First-principles data

1. TaVS2Se2 [R3m]: r2SCAN+D3(BJ) density of states within about 0.2 eV of the Fermi level 0.445 states/eV per atom, spin polarisation near the Fermi level 13.20 %, largest spin moment on one atom 1.099 μB
2. SbFeO3 [#161]: PBEsol (remark: not the ground state) density of states within about 0.2 eV of the Fermi level 0.567 states/eV per atom, spin polarisation near the Fermi level -46.21 %, largest spin moment on one atom 3.834 μB
3. Sc4AsSb2Bi [#10]: r²SCAN density of states within about 0.2 eV of the Fermi level 0.145 states/eV per atom
4. LaPdCuZn [#160], (0001) plane strained biaxially by -1%: r²SCAN density of states within about 0.2 eV of the Fermi level 0.584 states/eV per atom, mean Fermi velocity 5.158 10⁵ m/s, energy relative to the unstrained cell 1.687 meV/atom, mean in-plane stress, positive in tension -1.305 GPa
5. Sc3Sb2Se [#71]: HSE06 density of states within about 0.2 eV of the Fermi level 0.283 states/eV per atom, shear modulus (Hill average) 46.88 GPa, Young's modulus (Hill average) 116.8 GPa, Poisson's ratio (Hill average) 0.246, longitudinal speed of sound in a polycrystal 5.083 km/s, transverse speed of sound in a polycrystal 2.952 km/s
6. Fe2Co2Si [#166], using the Fe2Co2Al cell parameters: PBEsol+SOC density of states within about 0.2 eV of the Fermi level 0.705 states/eV per atom, largest spin moment on one atom 2.385 μB, largest orbital moment on one atom, in size 0.051 μB
7. ZrHf4Co [#123]: r2SCAN+rVV10 density of states within about 0.2 eV of the Fermi level 1.006 states/eV per atom
8. PdCu2 [#12], at 16 GPa: r²SCAN density of states within about 0.2 eV of the Fermi level 0.309 states/eV per atom
9. AuZrP2 [#129], using the CuZrP2 cell parameters: MS-B86bl density of states within about 0.2 eV of the Fermi level 0.326 states/eV per atom
10. Ti3Mo5 [P4/mmm], +2.4% biaxial strain in the (110) plane, other dimensions held: PBEsol density of states within about 0.2 eV of the Fermi level 1.112 states/eV per atom, energy relative to the unstrained cell 23.09 meV/atom, mean in-plane stress, positive in tension 9.339 GPa
11. Au3Cu [#59], (001) plane strained biaxially by -0.8%: HSE06 (remark: doubtful: the k-mesh, or the interpolation on it, may be too coarse) density of states within about 0.2 eV of the Fermi level 0.243 states/eV per atom
12. MnCo3 [#194], (0001) plane strained biaxially by +2%: PBEsol density of states within about 0.2 eV of the Fermi level 1.652 states/eV per atom, spin polarisation near the Fermi level 46.55 %, largest spin moment on one atom 0.629 μB, energy relative to the unstrained cell 13.61 meV/atom, mean in-plane stress, positive in tension 10.33 GPa; vs experimental value: unstrained Co0.75Mn0.25 (alloy, Fm-3m): ordered moment = 0.6 μB (for Co, average moment)